DFT (r2SCAN) run on K2Cd2SSe2 (space group C2/m) (remark: without LO-TO splitting) finished: highest optical phonon frequency at Γ = 337 1/cm
DFT-LDA run on delta′-NbN (space group P63/mmc), -0.8% uniaxial strain along [0001] finished: average volume per atom = 10 A^3/atom; vs measured: unstrained NbN (P63/mmc): volume = 10.55 Å³/atom (diffraction)